Task: estimate the DFT-PBEsol result for a vanadium-on-titanium substitution in Ti2ZrCN2 (I4/mmm, No. 139) (1/10 substitution).
Answer: energy of substitution 1.6 eV

Q: What does MACE-MPA-0+D3(BJ) (machine-learned potential) give for a 2D sheet of ordered BiSbSe0.5S0.5Te2 (Cm, No. 8) (3-layer stack)?
A: The energy of cleavage is 0.4 J/m^2.

Task: estimate the PET-MAD-S 1.6 (machine-learned potential) result for a (10-10)-oriented surface of wurtzite MgSe (t_film = 14.6 Å).
Answer: surface energy γ 0.5 J/m^2

Q: What does PBE+D3(BJ) give for In2GaSe3 (Cm, No. 8)?
A: The directionally averaged hole effective mass (harmonic mean) is 0.135 m₀.

Q: What does DFT-PBE give for La2ScInO6 (P2_1/c, No. 14)?
A: The volume is 14 A^3/atom.

Q: What does HSE06@PBE give for the (110) surface of zinc-blende ZnSe (F-43m) (12.2 Å film)?
A: The electron affinity is 3.8 eV.
In the lab, it shows an electron affinity of 4.12 eV ((110) face, photoemission ionisation energy minus band gap).

Q: What does DFT-PBEsol give for a (110)-oriented surface of PtNi2 (I4/mmm, No. 139) (t_film = 5.6 Å)?
A: The magnetic moment per atom is 0.6 μB per atom.

Task: estimate the SCAN result for AlInB2N4 (Cm) (remark: doubtful: it includes the strain energy of another functional's geometry).
Answer: enthalpy of mixing ΔH_mix from the Cm end members AlBN2 and InBN2 24.95 meV/atom

Task: estimate the HSE06@PBE result for a (11-20)-oriented surface of Mg2ZnS3 (P-3m1, No. 164) (t_film = 5.4 Å) (remark: doubtful: the step to a band edge, which was taken from another method's bands, may not hold here).
Answer: calculated Eg^dir 1.384 eV

Q: What does DFT (LDA) give for a (110)-oriented surface of AlAs (t_film = 4.1 Å) (remark: doubtful: it includes the strain energy of another functional's geometry)?
A: The surface energy γ is 0.7 J/m^2.

Task: estimate the DFT (LDA) result for nisbite (NiSb2).
Answer: formation energy per atom -0.1 eV atom⁻¹
Experimentally, it has a formation enthalpy of -74.1 kJ/mol (ε).

Task: estimate the PET-OMAD-S+D3(BJ) (machine-learned potential) result for SiGe2N4 (I-42d, No. 122).
Answer: enthalpy of mixing ΔH_mix from the I-43d end members Si3N4 and Ge3N4 -4.483 meV/atom

Q: What does DFT-PBEsol give for a (001)-oriented surface of rutile HfO2 (P4_2/mnm, No. 136) (t_film = 6.4 Å)?
A: The ionisation energy is 6.5 eV.

Task: estimate the DFT-PBEsol result for the (11-20) surface of HfNbC2 (R-3m) (6.4 Å film).
Answer: electron work function 3.8 eV

Q: What does PET-OMat-S (machine-learned potential) give for a (010)-oriented surface of Sc3In2GaN6 (C2/m, No. 12) (t_film = 14.4 Å)?
A: The surface energy γ is 1.7 J/m^2.

Q: What does DFT-r2SCAN give for Fe2Cu4PtNi (Amm2, No. 38)?
A: The average distance from Cu to its 12 nearest neighbors is 2.587 Å.

Q: What does DFT-PBE give for a (010)-oriented surface of ordered NiGe0.5Si0.5 (Pmc2_1, No. 26) (t_film = 16.9 Å) (remark: doubtful: it includes the strain energy of another functional's geometry)?
A: The surface energy γ is 2.0 J/m^2.

Q: What does WC give for Ta2WNb2MoC3N3 (Cm, No. 8)?
A: The calculated Eg is 0.0 eV.

Task: estimate the DFT-HSE06 result for ordered Sb2Se1.5TeS0.5 (Cm, No. 8) (remark: doubtful: it includes the strain energy of another functional's geometry).
Answer: enthalpy of mixing ΔH_mix from the P-1 end members Sb4Se3Te3 and Sb4Se3S3 12.25 meV/atom

Task: estimate the optB88-vdW result for the (110) surface of GeSi3 (Pmma) (6.9 Å film, hydrogen-capped).
Answer: ionisation energy 5.6 eV

Task: estimate the DFT-PBE result for a (110)-oriented surface of B2 NiAl (Pm-3m, No. 221) (t_film = 8.2 Å).
Answer: N(E) within ~0.2 eV of EF 0.512 states/eV per atom

Task: estimate the DFT-r2SCAN result for a neutral vacant indium site (VIn) (site 2 of 5) in In5AlN6 (P3m1, No. 156) (periodic cell with 36 atoms).
Answer: average displacement of first-nearest-neighbor atoms away from the defect site 0.200 Å and largest displacement magnitude among host-lattice atoms 0.224 Å

Q: What does DFT-PBEsol give for MnZn (Pm-3m)?
A: The N(E) within ~0.2 eV of EF is 0.535 states/eV per atom, the avg. Fermi velocity vF is 3.067 10⁵ m/s and the maximum local spin moment is 2.714 μ_B.
Experimentally, Mn0.50Zn0.50 (alloy, β1, CsCl type, Pm-3m) has an ordered moment of 3.4 μB (for Mn, canted, total Mn moment, neutron diffraction).

Q: What does DFT (LDA) give for ZrMoS4 (Pmma, No. 51) (remark: doubtful: it includes the strain energy of another functional's geometry)?
A: The formation energy per atom is -1.3 eV atom⁻¹.

Q: What does MACE-MPA-0+D3(BJ) (machine-learned potential) give for Sc2In2AlGaN6 (Pm, No. 6)?
A: The formation energy per atom is -0.9 eV atom⁻¹.

Q: What does SevenNet-0 (machine-learned potential) give for HfWN2 (P-3m1, No. 164)?
A: The G_Hill is 109.1 GPa, the polycrystalline Young's modulus (Hill) is 300.7 GPa, the elastic stiffness coefficient c11 is 553.5 GPa, the elastic stiffness coefficient c12 is 342.9 GPa, the elastic stiffness coefficient c13 is 290.5 GPa and the elastic stiffness coefficient c33 is 759.0 GPa.

Q: What does DFT-HSE06 give for the (010) surface of In3P2As (Imm2) (12.8 Å film)?
A: The calculated Eg^dir is 1.421 eV.

Task: estimate the DFT-r2SCAN result for a neutral vacant phosphorus site (VP) (next to 2 In and 4 Y) in Y3InP4 (Pm-3m, No. 221) (32-site supercell, all Δμ = 0 relative to the elemental phases).
Answer: formation energy 2.0 eV

Task: estimate the r²SCAN+rVV10 result for a (10-10) slab of La (around 10 angstroms thick, outermost lanthanum swapped out for scandium).
Answer: N(E) within ~0.2 eV of EF 1.894 states/eV per atom

Task: estimate the DFT-PBE result for a (110)-oriented surface of B2 ScAg (t_film = 7.3 Å).
Answer: electron work function 3.5 eV

Task: estimate the DFT-PBEsol result for a neutral vacant boron site (VB) in AlB2-type HfB2 (P6/mmm, No. 191) (Hf-rich environment, 24 atoms per supercell).
Answer: formation energy 2.2 eV

Task: estimate the DFT-PBE result for a (10-10)-oriented surface of Co2NiSi6 (P-3m1, No. 164) (t_film = 9.8 Å).
Answer: electron work function 4.8 eV